With r²SCAN, we obtain for Sn3SeTe2 (P-3m1, #164) (remark: without LO-TO splitting) a highest-frequency Γ mode without LO–TO splitting of 141 cm⁻¹.

Calculations on CaCe2O4 (Fd-3m, #227) with MACE-MPA-0+D3(BJ) (machine-learned potential) yield a volume of 17.4 Å3/atom.

With DFT-LDA, we obtain for MgSc2Te4 (Ama2, #40) a directionally averaged hole effective mass (harmonic mean) of 1.448 m₀.

Calculations on C15H15N3O2 (P-1, #2) (pressure: 4 GPa) with vdW-DF2 yield a volume of 8.0 Å3/atom. In experiments on C15H15N3O2 (P-1) at ambient pressure, the volume is 9.46 Å³/atom (120 K, diffraction).

Calculations on Ag2HgPbS2Te2 (Aem2) with r²SCAN yield a reflectivity at 589 nm of 27.56 %, a 589 nm extinction coefficient of 1.144, a real part of the complex refractive index at 193 nm of 1.647 and a 193 nm extinction coefficient of 1.736.

Calculations on Cu2PbS2Te (Imm2, #44) (pressure: 1 GPa) with vdW-DF3-opt2 yield a density of electronic states g(E) within roughly 0.2 eV on either side of the Fermi level of 0.715 states/eV per atom.

With HSE, we obtain for Ga2Al2Te5Se (P1, #1) a lattice parameter along the a axis of 7.109 Å, a b lattice parameter of 7.247 Å, a unit-cell parameter c of 7.253 Å, a crystallographic density Dx of 4.888 g/cc and a mean distance to the closest neighbouring atom of 2.550 Å.

With HSE, we obtain for InGa6P4Sb3 (Cm) a calculated Eg of 0.77 eV.